Computed values

Mg₃BeSeTeS₂ (Cm); PBEsol; average volume per atom 23.4 Å3/atom
Ir₂Ta (P2/m); PBEsol; average volume per atom 15.0 Å3/atom
Si (Ia-3), +0.5% isotropic strain within the (111) plane; MS1; average volume per atom 18.4 Å3/atom; vs measured: unstrained Si (Ia-3): volume 18.26 Å³/atom (diffraction)
Ti₂Ba₃S₇ (I4/mmm); optB88-vdW; average volume per atom 24.6 Å3/atom